Computed values

compound; symmetry; case; functional; remark; result; measured
PbSnO₃; R-3, #148; P = 6 GPa; HSEsol; -; computed smallest valence-to-conduction band gap at the same k-point 3.869 eV; PbSnO3 (Fd-3m) at ambient pressure: band gap = 2.8 eV (powder, UV-vis diffuse reflectance)
LiNbO3-type LiTaO₃; -; +1.6% equibiaxial strain in (10-10); GW (G0W0@PBEsol); -; computed smallest valence-to-conduction band gap at the same k-point 5.450 eV; unstrained LiTaO3 (R3c): smallest direct gap = 4.9 eV (298 K)
TlAlMo2O8; P-3m1; on the lattice of CsAlMo2O8; LC-ωPBE; -; computed smallest valence-to-conduction band gap at the same k-point 11.25 eV; -
Sn₂Ge₂S₃Se; Cm, #8; -2% equibiaxial strain in (001); r2SCAN meta-GGA; doubtful: it relaxed to a cell whose proportions differ from the given one's by over 8%; computed smallest valence-to-conduction band gap at the same k-point 0.385 eV; -
ordered Si₀.₁₂₅Ge₀.₈₇₅; P-4m2, #115; uniaxial [110] strain of -2%; HISS; -; "computed smallest valence-to-conduction band gap at the same k-point 1.290 eV; strain energy Es 3.313 meV atom⁻¹; uniaxial stress σ (positive in tension) -2.378 GPa"; -
FrKI₂; R-3m, #166; -; DFT (PBEsol); -; computed smallest valence-to-conduction band gap at the same k-point 3.570 eV; -
LaPbO₂Br; I4mm, #107; (001)-plane biaxial strain: +2%, cell clamped out of plane; r2SCANh; -; computed smallest valence-to-conduction band gap at the same k-point 4.128 eV; -
cubic Hf₃N₄; -; -; DFT (PBEsol); -; computed smallest valence-to-conduction band gap at the same k-point 1.018 eV; band gap = 2.05 eV (soft X-ray absorption and emission spectroscopy)